{"formula": "Ba2AgO2Br", "sg": "No. 166", "xc": "r²SCAN+rVV10", "atomic volume [Å³ per atom]": 26.6}
{"formula": "YGaI", "sg": "No. 164", "xc": "r²SCAN+rVV10", "atomic volume [Å³ per atom]": 28.6}
{"formula": "LiRhGa2", "sg": "No. 225", "xc": "r²SCAN+rVV10", "atomic volume [Å³ per atom]": 13.4, "expt.": "volume = 13.55 Å³/atom (diffraction)"}
{"formula": "HfSi31", "sg": "No. 217", "xc": "DFT (r2SCAN)", "atomic volume [Å³ per atom]": 20.6}
{"formula": "Y2MgIr2", "sg": "Immm", "xc": "DFT (r2SCAN)", "atomic volume [Å³ per atom]": 20.9}
{"formula": "YMg2Ge2", "sg": "P4/mmm", "xc": "DFT (r2SCAN)", "atomic volume [Å³ per atom]": 20.9}
{"formula": "LiPtIn2", "sg": "No. 225", "xc": "DFT (r2SCAN)", "atomic volume [Å³ per atom]": 17.5}
{"formula": "LiSc2Tc", "sg": "Fm-3m", "xc": "DFT (r2SCAN)", "atomic volume [Å³ per atom]": 17.7}
{"formula": "Au2ZrAl", "sg": "No. 225", "xc": "r²SCAN+rVV10", "atomic volume [Å³ per atom]": 17.9}